Calculated properties

- Pt$_{4}$PdNi$_{5}$ (#123): HSEsol calculated VBM–CBM gap 0.0 eV
- AuCuBr$_{6}$ (#148): HSE06 calculated VBM–CBM gap 0.3 eV
- ZrV$_{2}$WN$_{2}$ (#99): HSE06 calculated VBM–CBM gap 0.0 eV
- La$_{2}$YCu$_{3}$O$_{6}$ (#12), (001)-plane biaxial strain: +3%, cell clamped out of plane: r²SCAN calculated VBM–CBM gap 2.8 eV
- Y$_{2}$Mn$_{3}$RuSi$_{4}$ (#115): r²SCAN calculated VBM–CBM gap 0.0 eV
- cobalt(II) oxide (#216), parallel spin configuration: rVV10 calculated VBM–CBM gap 0.0 eV
- nickel ditelluride (#166): PBEsol+DMFT calculated VBM–CBM gap 0.0 eV; vs expt.: NiTe2 (P-3m1): band gap = 0 eV (a metal, no gap)
- Cr$_{6}$C$_{5}$ (#12): HSE06 calculated VBM–CBM gap 0.0 eV
- Ti$_{3}$TaCoAl$_{5}$ (#99): PBEsol calculated VBM–CBM gap 0.0 eV
- TaNbPd$_{3}$ (#99): r²SCAN calculated VBM–CBM gap 0.0 eV
- Cu4Fe3Ni (P-4m2): HSE06 calculated VBM–CBM gap 0.0 eV
- Fe$_{5}$Ir (#38), sheared by +0.75% between the [100] and [001] axes: HSE06 calculated VBM–CBM gap 0.0 eV
- Cr2Ni2C (R-3m): PBEsol calculated VBM–CBM gap 0.0 eV
- Mo2CrS2Se4 (P3m1): PBEsol+DMFT (remark: not the ground state) calculated VBM–CBM gap 0.0 eV
- Cu$_{2}$Al (#139), using the Ni$_{2}$Al cell parameters: PBEsol calculated VBM–CBM gap 0.0 eV
- Cs$_{2}$LiLuI$_{6}$ (#123), P4/mmm atomic arrangement with 67% mixed pairs: DD-r2SCANH calculated VBM–CBM gap 4.8 eV
- MnSn2 (I4/mcm), +0.8% uniaxial strain along [001]: v2-sregTM calculated VBM–CBM gap 0.0 eV
- Sn$_{4}$Zn$_{4}$Te$_{3}$Se$_{5}$ (#35), Cmm2 atomic arrangement with 58% mixed pairs: HSE06 calculated VBM–CBM gap 0.0 eV
- NbSnPtSe$_{6}$ (#146): r2SCAN+rVV10 calculated VBM–CBM gap 0.0 eV
- Y$_{3}$LuSc$_{2}$O$_{9}$ (#156): DD-PBE0 calculated VBM–CBM gap 5.3 eV
- Ba2CoHgO4 (P2/m): r²SCAN calculated VBM–CBM gap 1.1 eV
- C$_{14}$H$_{8}$Se$_{2}$ (#14), at 3 gigapascals: HSE06+D3 calculated VBM–CBM gap 2.9 eV
- FePt2Zn (Pmmm), spins up-up-down: HSE06 calculated VBM–CBM gap 0.0 eV
- Mg$_{2}$SnCdTe$_{4}$ (#12): LDA calculated VBM–CBM gap 0.0 eV